Formula	Space group	Case	Theory	Remark	ω$_{max}$(Γ) [cm⁻¹]	lab value
ordered Mg$_{0.5}$Zn$_{0.5}$O	P3m1	-	GGA-PBEsol	without LO-TO splitting	536	-
Cu$_{2}$GaAlO$_{4}$	C2/m	-	MACE-MPA-0 (machine-learned potential)	without LO-TO splitting	670	-
ordered Hf$_{0.5}$Zr$_{0.5}$	P$\bar{6}$m2	-	GGA-PBEsol	without LO-TO splitting	135	-
Li$_{2}$CuCl$_{3}$	P$\bar{3}$m1	-	GGA-PBEsol	without LO-TO splitting	392	-
RhCoAl$_{2}$	Fm$\bar{3}$m	-	r2SCAN meta-GGA	without LO-TO splitting	351	-
TiO$_{2}$	P4$_{2}$/nmc	-	GGA-PBEsol	without LO-TO splitting	674	TiO2 (rutile, P42/mnm): highest zone-centre phonon 826 cm⁻¹ (single crystal, B2g mode)
KNaGa$_{2}$Te$_{4}$	I422	-	GGA-PBEsol	without LO-TO splitting	223	-
C11b WSi$_{2}$	-	-	GGA-PBE	without LO-TO splitting	434	WSi2 (I4/mmm): highest zone-centre phonon 450 cm⁻¹ (film, Raman scattering)
CaTiO$_{2}$Te	P3m1	under +6.75% shear between [0001] and [1$\bar{1}$00]	SevenNet-0 (machine-learned potential)	without LO-TO splitting	530	-
MgSn$_{3}$O$_{4}$	Cm	+2.4% uniaxial deformation along [001]	PBE+D3(BJ)	without LO-TO splitting	555	-
MgZnSn$_{2}$O$_{6}$	R3	-	GGA-PBE	without LO-TO splitting	590	-
InScSe3	R-3c	-	SevenNet-l3i5 (machine-learned potential)	without LO-TO splitting	225	-
TaNb$_{2}$VC$_{2}$	Cm	-	MACE-MPA-0 (machine-learned potential)	without LO-TO splitting	582	-
Li3Ga	Fm-3m	on the lattice of Li3Ag	MACE-MPA-0 (machine-learned potential)	without LO-TO splitting	345	-
TmCd	Pm$\bar{3}$m	in the TmZn lattice	DFT-LDA	without LO-TO splitting	152	-
t-HfO$_{2}$	-	pressure: 2 GPa	r2SCAN meta-GGA	without LO-TO splitting	682	HfO2 (P21/c) at ambient pressure: highest zone-centre phonon 773 cm⁻¹ (Raman scattering)
cubic WO$_{3}$	-	-	r2SCAN meta-GGA	without LO-TO splitting	566	-
La$_{3}$YAl$_{4}$O$_{12}$	Im$\bar{3}$m	pressure: 12 GPa	PET-OMat-S (machine-learned potential)	without LO-TO splitting	797	-
rock-salt ScP	Fm-3m	-	SevenNet-0 (machine-learned potential)	without LO-TO splitting	254	-
wurtzite GaN	-	pressure: 5 GPa	SevenNet-0 (machine-learned potential)	without LO-TO splitting	645	GaN (P63mc) at ambient pressure: highest zone-centre phonon 692 cm⁻¹ (300 K, inelastic x-ray scattering)
MgZn$_{2}$O$_{3}$	P3m1	-0.75% equibiaxial strain in (0001)	vdW-DF-cx	without LO-TO splitting	603	-
beta-Si$_{3}$N$_{4}$	P6$_{3}$/m	starting from the P63 structure	GGA-PBE	without LO-TO splitting	1029	highest zone-centre phonon 1047 cm⁻¹ (Raman)
LuAgOSe	I4$_{1}$md	-	MACE-MPA-0+D3(BJ) (machine-learned potential)	without LO-TO splitting	495	-
ZrO2	Pbcn	-	r2SCAN meta-GGA	without LO-TO splitting	769	ZrO2 (monoclinic, P21/c): highest zone-centre phonon 757 cm⁻¹ (highest Raman-active mode, Raman spectroscopy)